DFT results

Q: What does TM give for Co3Fe2Mn [P4/mmm] (-1.2% biaxial strain in the (110) plane)?
A: The magnetic moment is 2.30 μB per atom.

Q: What does DFT (LDA) give for Zr2VN3 [Immm]?
A: The magnetic moment is 0.21 μB per atom.

Task: estimate the DFT-PBEsol result for BiCdEuK2Sb [I212121].
Answer: magnetic moment 1.16 μB per atom

Task: estimate the DFT (r2SCAN) result for Cu3Co [Pm-3m].
Answer: magnetic moment 0.43 μB per atom

Task: estimate the DFT (LDA) result for BiDyPd [F-43m] (remark: not the ground state).
Answer: magnetic moment 1.68 μB per atom

Task: estimate the DFT (r2SCAN) result for AgNiTi2 [Fm-3m] (on the lattice of Sc2NiAg).
Answer: magnetic moment 0.71 μB per atom

Task: estimate the rVV10+SOC result for Mo2S3Se3V [P3m1] (remark: doubtful).
Answer: magnetic moment 0.07 μB per atom

Q: What does hybrid DFT (HSE06) give for Ni5Sn [Cmmm]?
A: The magnetic moment is 0.63 μB per atom.

Task: estimate the hybrid DFT (HSE06) result for FeN4 [P-1] (-2% biaxial strain in the (001) plane).
Answer: magnetic moment 0.00 μB per atom

Q: What does PBEsol+SOC give for NiPt5Fe2 [I4/mmm] (-3.6% biaxial strain in the (001) plane)?
A: The magnetic moment is 1.07 μB per atom.

Q: What does r²SCAN+rVV10 give for AuMn2Zn [I-4m2] (remark: not the ground state)?
A: The magnetic moment is 2.02 μB per atom.

Task: estimate the GAM result for Pd3FeAg2 [P4/mmm].
Answer: magnetic moment 0.65 μB per atom

Task: estimate the r²SCAN+D3(BJ)-ATM result for VOBr [Pmmn].
Answer: magnetic moment 0.67 μB per atom

Task: estimate the rVV10 result for LiMn3S4F2 [P-3m1] (+1% uniaxial strain along [11-20]).
Answer: magnetic moment 1.19 μB per atom

Task: estimate the PBEsol+SOC result for Cu3PtNi2 [P3m1].
Answer: magnetic moment 0.13 μB per atom

Q: What does DFT (LDA) give for WRu2Ni [P4/mmm] (on the lattice of NbRu2Ni)?
A: The magnetic moment is 0.00 μB per atom.

Q: What does hybrid DFT (HSE06) give for CoMn8 [I4/mmm] (on the lattice of CoNi8)?
A: The magnetic moment is 3.44 μB per atom.

Task: estimate the hybrid DFT (HSE06) result for cubic spinel MgO4V2 (+1.6% uniaxial strain along [001]) (remark: not the ground state).
Answer: magnetic moment 0.57 μB per atom

Q: What does vdW-DF-C09 give for HfS4V [P2/m]?
A: The magnetic moment is 0.17 μB per atom.

Task: estimate the r²SCAN+rVV10 result for RuRh4Co5 [P4/mmm].
Answer: magnetic moment 1.74 μB per atom

Q: What does r²SCAN+rVV10 give for Hg4MnSe2Te3 [Imm2] (remark: not the ground state)?
A: The magnetic moment is 0.50 μB per atom.

Task: estimate the DFT (r2SCAN) result for ErZnAsO [R-3m].
Answer: magnetic moment 0.73 μB per atom

Task: estimate the RS-DDH result for rubidium hexafluororuthenate(V) (RbRuF6) [R-3m].
Answer: magnetic moment 0.38 μB per atom

Task: estimate the LDA+U result for Ba2FeO6Sb [Fm-3m] (remark: not the ground state).
Answer: magnetic moment 0.50 μB per atom

Q: What does PBEsol+SOC give for Co3Mn4Ni [Im-3m]?
A: The magnetic moment is 2.13 μB per atom.

Q: What does DFT (r2SCAN) give for HfPtS8V2 [C2/m]?
A: The magnetic moment is 0.17 μB per atom.

Q: What does hybrid DFT (HSE06) give for MnRh2 [C2/m] (remark: not the ground state)?
A: The magnetic moment is 1.36 μB per atom.

Task: estimate the PBEsol+SOC result for I4MnRb2 [I4/mmm] (-2.25% biaxial strain in the (001) plane).
Answer: magnetic moment 0.00 μB per atom

Task: estimate the WC result for B35 iron germanide (-2.4% uniaxial strain along [1-100]).
Answer: magnetic moment 0.69 μB per atom
In the lab, unstrained FeGe (cubic B20, P213) shows a saturation moment per atom of 0.5 μB.

Task: estimate the r²SCAN+D3(BJ) result for C2CuN2Se2 [P-1].
Answer: magnetic moment 0.14 μB per atom

Task: estimate the DFT-PBEsol result for Mn2OSe [I-42d] (remark: not the ground state).
Answer: magnetic moment 2.42 μB per atom

Q: What does r²SCAN+rVV10 give for AlGa2Mn3 [Cmmm]?
A: The magnetic moment is 1.38 μB per atom.